First-principles data

1. CsMnBr3 (P6_3/mmc, #194): PBE0 formation energy -1.64 eV per atom
2. Sr3Cu2Sc2O5S2 (I4/mmm, #139): revPBE+D3 formation energy -2.45 eV per atom
3. fluorite CdF2 (Fm-3m): LAK formation energy -2.72 eV per atom [lab value: formation enthalpy -700.4 kJ/mol (C1 (fluorite), 298.15 K)]
4. pyrite-type OsS2: r²SCAN0 formation energy -0.63 eV per atom [lab value: formation enthalpy -35 kcal/mol, or -0.506 eV/atom (298 K)]
5. YCd4O(BO3)3 (Cm, #8): vdW-DF3-opt2 formation energy -2.17 eV per atom
6. L21 Ni2TiGa: PBE+D3 formation energy -0.58 eV per atom [lab value: formation enthalpy -170 kJ/mol (298 K, direct reaction calorimetry)]
7. 1T-ZrS2 (P-3m1): vdW-DF3-opt2 formation energy -1.64 eV per atom [lab value: formation enthalpy -577.4 kJ/mol (hexagonal, 298 K)]
8. Na2Zn3(SeO3)4 (C2/c, #15): SCAN formation energy -1.33 eV per atom
9. Ru3Sn7 (Im-3m): PET-OMATPES (a learned potential that was trained on r²SCAN), at its own relaxed structure and not DFT's formation energy -0.15 eV per atom
10. spinel FeCr2S4 (Fd-3m, #227): DFT (PBE) formation energy -0.63 eV per atom [lab value: formation enthalpy -566.8 kJ/mol (daubreelite, 298.15 K)]
11. Nb2SnC MAX phase (P6_3/mmc, #194): r²SCAN0 formation energy -0.56 eV per atom
12. Li2SO4·H2O (P21): optB86b-vdW formation energy -1.71 eV per atom [lab value: formation enthalpy -1.7847 eV/atom (298 K)]
13. RhAs3 (Im-3, #204): revPBE+D3 formation energy -0.41 eV per atom
14. NaCl-type CaSe: r²SCAN0 formation energy -2.42 eV per atom [lab value: formation enthalpy -368.4 kJ/mol]
15. Y3Ga5O12 (Ia-3d, #230): vdW-DF-cx formation energy -2.68 eV per atom
16. Bi2CdS4 (C2/m, #12): revTPSS formation energy -0.46 eV per atom
17. RbAuI3 (C2/m, #12): r²SCAN+D4 formation energy -0.77 eV per atom
18. C40 CrSi2 (P6222): optB88-vdW formation energy -0.19 eV per atom [lab value: formation enthalpy -24 kcal/mol (C40)]
19. BaFeF4 (Cmc2_1, #36): r²SCAN+rVV10 formation energy -3.32 eV per atom
20. NASICON-type RbTi2(PO4)3: BEEF-vdW formation energy -2.55 eV per atom
21. CsCl-type RuAl, r2SCAN-optimized structure: RPA formation energy -0.65 eV per atom [lab value: formation enthalpy -109 kJ/mol (calorimetry)]
22. C14 HfMn2: DFT (PBE) formation energy -0.24 eV per atom [lab value: formation enthalpy -61 kJ/mol, or -0.21 eV per atom (give or take 0.021, by direct synthesis calorimetry)]
23. ReO3-type ScF3: r²SCAN0 formation energy -4.41 eV per atom [lab value: formation enthalpy -1629.2 kJ/mol (298 K)]
24. tetragonal CsO2: PBE0 formation energy -0.85 eV per atom [lab value: formation enthalpy -286 kJ/mol (298 K, Kubaschewski thermochemical tables)]
25. L12 PdAu3 (Pm-3m): DFT (r2SCAN) formation energy -0.08 eV per atom [lab value: PdAu3 (alloy, Fm-3m): formation enthalpy -32 kJ/mol (298 K, direct reaction calorimetry)]
26. β-Na2S2, r2SCAN-optimized structure: RPA formation energy -1.08 eV per atom [lab value: formation enthalpy -398 kJ/mol (powder, 298.15 K, experimental value quoted from the National Bureau of Standards tables)]
27. o-SiP: DFT (r2SCAN) formation energy -0.19 eV per atom [lab value: formation enthalpy -62 kJ/mol (298 K, relative to white phosphorus)]
28. HfAu2 (I4/mmm, #139): PET-OMATPES (a learned potential that was trained on r²SCAN), at its own relaxed structure and not DFT's formation energy -0.61 eV per atom
29. L12-ordered Fe3Pt: BEEF-vdW formation energy -0.09 eV per atom
30. D023 HfAl3: r²SCAN0 formation energy -0.49 eV per atom [lab value: formation enthalpy -0.384 eV per atom (give or take 0.021, at 300 K, by direct drop calorimetry)]
31. tetragonal Nb5Ge3: rev-vdW-DF2 formation energy -0.49 eV per atom
32. GaV4S8 (F-43m, #216): vdW-DF3-opt2 formation energy -1.02 eV per atom